Within DFT (PBE), trigonal AgIn (P3m1, #156) (uniaxial strain ε = +0.8% along [0001]) (remark: doubtful) is found to have a D(E) averaged from about 0.2 eV below to about 0.2 eV above E_F of 0.328 states/eV per atom.
Within MACE-MPA-0 (machine-learned potential), Na6Se5O (P3) (remark: doubtful) is found to have an E_form of -0.92 eV/atom.
Within r2SCAN meta-GGA, InGaS3 (R3c) (+3% biaxial strain in the (0001) plane, other dimensions held) is found to have an E_strained − E_unstrained of 22.23 meV atom⁻¹ and an average in-plane stress (σ_xx + σ_yy)/2 (tensile > 0) of 5.379 GPa.
Within DFT (PBEsol), Na3V6N11 (P4bm) (at 2.5 GPa) is found to have an electron band mass of 1.44 m0.
monoclinic PtNi₃SiGe₃ (Pm, #6) was studied in DFT (PBE), where its E_form equals -0.39 eV/atom.
Within EAM (force field), Ni7Au (P4/mmm) (-4.5% biaxial strain in the (001) plane) is found to have a mean atomic volume of 11.2 A^3/atom.
cubic lanthanum aluminate was studied in DFT (PBEsol), where its ΔE relative to R-3c equals 5.39 meV atom⁻¹.
SnGe4Si7 (Cm) was studied in HSE03, where its calculated smallest direct gap equals 0.424 eV.
tetragonal TiNiSi₂ (P4/mmm, #123) (-0.75% equibiaxial strain in (110)) was studied in DFT (PBEsol), where its mean atomic volume equals 12.3 A^3/atom.
Within DFT (PBEsol), ZrTi2PdSi4 (Pm) (-3% uniaxial strain along [010]) (remark: doubtful: the average over energy may be far from the value at the Fermi level itself, and can even change the other way) is found to have a D(E) averaged from about 0.2 eV below to about 0.2 eV above E_F of 0.636 states/eV per atom.
brookite titanium dioxide (Pbca, #61) (+1.6% equibiaxial strain in (010)) was studied in Buckingham (force field), where its E_strained − E_unstrained equals 3.223 meV atom⁻¹ and its average in-plane stress (σ_xx + σ_yy)/2 (tensile > 0) equals 3.077 GPa.
Within optB86b-vdW, rhombohedral VTaC₂ (R-3m, #166) is found to have a D(E) averaged from about 0.2 eV below to about 0.2 eV above E_F of 0.422 states/eV per atom and an average Fermi velocity of 4.751 10⁵ m/s.
cubic perovskite potassium tantalate (-4.5% uniaxial deformation along [111], cell otherwise fixed) was studied in DFT (PBE) (remark: doubtful), where its static dielectric constant ε_0 equals 131.9. Measurements on unstrained KTaO3 (cubic perovskite, Pm-3m) find a static permittivity of 4000 (ceramic, 10 K, LCR meter dielectric spectroscopy).
Within DFT (PBE), tetragonal RbNaHI (P4mm, #99) (+2% uniaxial deformation along [001], cell otherwise fixed) is found to have a static dielectric constant ε_0 of 8.4.
orthorhombic ordered Ga₀.₄In₀.₆P (Imm2, #44) was studied in DFT (PBEsol), where its mean atomic volume equals 23.1 A^3/atom.
Within DFT-LDA, Ag3In3SnSb (Pm) is found to have an E_form of 0.03 eV/atom.
Within DFT (PBEsol), a nanosheet of molybdenum ditelluride (ε_biax = +3% in plane) is found to have an E_vac − E_F of 4.71 eV.
Within DFT (PBE), cubic cadmium selenide (F-43m, #216) is found to have a mean atomic volume of 30.2 A^3/atom. When CdSe (P63mc) is measured, the volume is 28.05 Å³/atom (diffraction).
TiNbSiGe (Pmmm) (+3% uniaxial strain along [001]) was studied in DFT (PBEsol), where its first-shell Ge bond distance (max.) equals 3.034 Å and its mean ε_trans equals -1.140 %.
HfZr2Ti2N5 (R3m) (+1.6% biaxial strain in the (0001) plane) was studied in r2SCAN meta-GGA, where its D(E) averaged from about 0.2 eV below to about 0.2 eV above E_F equals 0.355 states/eV per atom, its E_strained − E_unstrained equals 8.411 meV atom⁻¹ and its average in-plane stress (σ_xx + σ_yy)/2 (tensile > 0) equals 7.435 GPa.
CaCoSi₂O₆ pyroxene was studied in PBE+U, where its E_form equals -2.96 eV/atom.
Within PBE+U, Li5CrGe2O8 (C2) is found to have a highest spin magnetic moment among all atomic sites of 2.900 Bohr magnetons.
Within PET-OMat-S (machine-learned potential), rhombohedral ordered ZnS₀.₅Se₀.₅ (R3m, #160) is found to have a bulk elastic modulus of 61 GPa.
Within DFT (PBE), a sheet of Si2AsP (+2% biaxial strain in its plane) (remark: doubtful) is found to have an ionization potential (IP) of 5.70 eV.
Within GFN1-xTB (tight binding), trigonal PbGe₅C₆ (P3m1, #156) is found to have a hole effective mass (harmonic mean over directions) of 0.894 m0, a G_VRH of 95.38 GPa, a modulus of elasticity (Hill average) of 236.5 GPa, a C11 of 289.0 GPa and a C12 of 90.27 GPa.
Within r2SCAN+rVV10, tetragonal TaSbO₅ (I4mm, #107) (remark: doubtful: it includes the strain energy of another functional's geometry) is found to have an E_form of -2.09 eV/atom.
PbZrO2Se (P4mm) (-2% biaxial strain in the (100) plane) was studied in PBE0@PBE, where its calculated band gap E_g equals 3.48 eV.
monoclinic Na₄AuBiS₄ (C2/m, #12) (uniaxial strain ε = -3.6% along [010]) was studied in DFT (PBEsol), where its D(E) averaged from about 0.2 eV below to about 0.2 eV above E_F equals 0.433 states/eV per atom, its E_strained − E_unstrained equals 6.517 meV atom⁻¹ and its tension-positive uniaxial stress equals -2.204 GPa.
Within DFT (PBE), orthorhombic TiWO₅ (Pmc2₁, #26) is found to have a calculated smallest direct gap of 0.905 eV.
Within DFT (PBEsol), tetragonal ordered Sc₀.₂₅Ga₀.₂₅Al₀.₅N (P-42m, #111) (at p = 5 GPa) is found to have a static dielectric constant ε_0 of 10.1.
Cu3Au-type TiPt₃ was studied in r2SCAN+rVV10, where its mean atomic volume equals 15.0 A^3/atom. In the lab, TiPt3 (Pm-3m) shows a volume of 14.80 Å³/atom (diffraction).
alpha-quartz SiO2 (P3221) (+3% uniaxial strain along [0001]) was studied in PET-MAD-S 1.6 (machine-learned potential), where its E_strained − E_unstrained equals 3.553 meV atom⁻¹ and its tension-positive uniaxial stress equals 3.010 GPa.